Simulation summary

At the HSE06@PBE level, high-temperature clinoenstatite (magnesium metasilicate) [#15] (+1% biaxial strain in the (010) plane) shows a calculated minimum direct band gap of 6.501 eV. In experiments on unstrained MgSiO3 (enstatite, Pbca), the band gap is 8.8 eV (300 K, normal-incidence specular reflectance).
At the HSE06@PBE level, a sheet of indium gallium sulfide (In5GaS6) (on the lattice of In5GaSe6) shows a calculated Eg of 2.0 eV.
According to DFT-PBEsol, tetragonal lanthanum niobate (LaNbO4) [#115] (at 8 GPa) has a calculated Eg of 1.4 eV. In the lab, LaNbO4 (monoclinic fergusonite, C2/c) at ambient pressure shows a band gap of 4.35 eV (powder, UV-vis diffuse reflectance).
According to PET-MAD-S 1.6 (machine-learned potential), hexagonal indium monoselenide (InSe) [#186] has a cell volume per atom of 31 Å^3/atom.
According to PBE+U, ZrTi3O8 [P-4m2] (+0.75% uniaxial strain along [110]) has a calculated minimum direct band gap of 2.752 eV.
At the DFT-PBEsol level, rock-salt TiN [Fm-3m] (+1.8% shear strain between [110] and [001]) shows an electronic density of states near the Fermi level (within about 0.2 eV) of 0.419 states/eV per atom and an average Fermi velocity of 7.072 10⁵ m/s.
At the DFT-PBE level, awaruite (Ni3Fe) shows a lowest zone-center optical phonon frequency (negative if imaginary) of 197.7 cm⁻¹.
According to PBEsol+D3(BJ), trigonal Ga2Al4PAs5 [#156] (+3.6% shear strain between [0001] and [1-100]) has a calculated minimum direct band gap of 1.109 eV.
According to MACE-MPA-0 (machine-learned potential), orthorhombic WMo intermetallic [#65] (+1% uniaxial strain along [001]) has a strain energy per atom of 1.624 meV per atom and a uniaxial stress (tension positive) of 3.267 GPa.
At the PET-OMat-S (machine-learned potential) level, tetragonal CoRhAl2 intermetallic [#123] shows a cell volume per atom of 13 Å^3/atom.
At the DFT-PBEsol level, monoclinic hafnium vanadium oxide (HfVO4) [#4] (no spin) shows a relative energy vs. FM start of 148.4 meV per V atom.
According to DFT-PBEsol, Mn2OS [R-3m] (spins ferromagnetic) has a lattice parameter along the a axis of 3.238 Å, a c of 16.18 Å, a calculated density of 5.356 g cm⁻³ and a ⟨dNN⟩ of 2.249 Å.
At the SCAN level, high quartz (silicon dioxide) (+1.5% biaxial strain in the (10-10) plane, other dimensions held) shows a calculated Eg of 6.0 eV. In the lab, unstrained SiO2 (amorphous) shows a band gap of 8.9 eV (approximate).
According to DFT-r2SCAN, wurtzite indium(III) antimonide [#186] (+2% biaxial strain in the (0001) plane) has a lattice parameter along the a axis of 4.717 Å, a c of 7.542 Å, a calculated density of 5.406 g cm⁻³, a ⟨dNN⟩ of 2.856 Å, a shortest Sb nearest-neighbour distance of 2.856 Å and a longest Sb–neighbour distance in the first coordination sphere of 2.873 Å. As measured, InSb (P63mc) has a = 4.571, c = 7.522 Å (nanostructure, X-ray diffraction). As measured, unstrained InSb (zincblende, F-43m) has a density of 5780 kg/m³ (298 K).
According to HSE06@PBE, trigonal InGa3Se3S [#156] (at 3 GPa) has a calculated minimum direct band gap of 1.480 eV.
At the DFT-PBE level, orthorhombic chromium iron silicide (Cr3Fe2Si3) [#72] shows a lattice parameter along the a axis of 8.982 Å, a unit-cell edge length b of 8.998 Å and a c of 4.558 Å.
At the PET-MAD-S 1.6 (machine-learned potential) level, YInN2 [P4/mmm] (-1% uniaxial strain along [110]) shows a strain energy per atom of 1.084 meV per atom and a uniaxial stress (tension positive) of -2.601 GPa.
According to DFT-r2SCAN, LiAg3Pd2H4 [Amm2] (+2% uniaxial strain along [100]) has a longest Pd–neighbour distance in the first coordination sphere of 1.700 Å.
According to PET-OMat-S (machine-learned potential), Ni3Zn3Ge2 [Pm] (+1.5% biaxial strain in the (001) plane, other dimensions held) has a strain energy per atom of 4.736 meV per atom and a mean in-plane stress (negative in compression) of 3.730 GPa.
At the DFT-PBE level, sodalite-type magnesia (-1% biaxial strain in the (001) plane) shows a cell volume per atom of 15 Å^3/atom. In experiments on unstrained MgO (Fm-3m), the volume is 9.35 Å³/atom (300 K, diffraction).
At the PET-OMat-S (machine-learned potential) level, CoPt4Pd3Si8 [Pm] (+1.2% uniaxial strain along [100]) shows a cell volume per atom of 15 Å^3/atom.
At the HSE06@PBE level, hexagonal Ge3Si3N8 [#174] (-2% uniaxial strain along [0001]) shows a calculated minimum direct band gap of 4.399 eV.
According to PBE+D3(BJ), orthorhombic antimony(III) telluride (Sb2Te3) [#62] (+1% biaxial strain in the (100) plane) has a lattice parameter along the a axis of 12.35 Å, a unit-cell edge length b of 4.259 Å, a c of 12.14 Å, a calculated density of 6.514 g cm⁻³, a ⟨dNN⟩ of 2.910 Å and a shortest Te nearest-neighbour distance of 2.851 Å. Experiment gives unstrained Sb2Te3 (rhombohedral, R-3m) a density of 6.5 g/cm³.
At the DFT-PBEsol level, MgHgZnS3 [P3m1] shows a calculated density of 4.788 g cm⁻³, a ⟨dNN⟩ of 2.403 Å, a lattice parameter along the a axis of 3.971 Å, a c of 9.816 Å and a mean Mg-site bond distance (CN = 4) of 2.434 Å.
According to DFT-PBEsol, trigonal cadmium zinc telluride (CdZnTe2) [#156] has a cell volume per atom of 32 Å^3/atom.
At the DFT-PBE level, tetragonal magnesium cadmium sulfide (MgCdS2) [#123] (remark: without LO-TO splitting) shows a highest optical phonon frequency at Γ of 262 cm⁻¹.
According to PBE0@PBE, rhombohedral indium aluminum antimonide (InAlSb2) [#160] has a calculated minimum direct band gap of 1.375 eV.
According to DFT (LDA), a sheet of BiSbSeTe2 has a lowest zone-center optical phonon frequency (negative if imaginary) of 44.17 cm⁻¹.
According to WC, TiMoCoAl [Pmmm] (-1.5% biaxial strain in the (010) plane) has an electronic density of states near the Fermi level (within about 0.2 eV) of 1.032 states/eV per atom, an average Fermi velocity of 3.079 10⁵ m/s, a strain energy per atom of 6.602 meV per atom and a mean in-plane stress (negative in compression) of -4.914 GPa.
According to DFT-r2SCAN, hexagonal Ag3Cu3Sn2 intermetallic [#187] (+1.2% uniaxial strain along [1-100]) has a lattice parameter along the a axis of 5.890 Å, a c of 4.470 Å, a calculated density of 9.364 g cm⁻³, a ⟨dNN⟩ of 2.785 Å, a shortest Sn nearest-neighbour distance of 2.827 Å and a longest Sn–neighbour distance in the first coordination sphere of 2.948 Å.
At the DFT-PBE level, orthorhombic platinum tantalum silicide (Pt2TaSi) [#26] shows an electronic density of states near the Fermi level (within about 0.2 eV) of 0.490 states/eV per atom.
According to DFT-PBE, monoclinic scandium indium aluminum nitride (Sc2InAlN4) [#10] (-2% biaxial strain in the (010) plane) has a cell volume per atom of 11 Å^3/atom.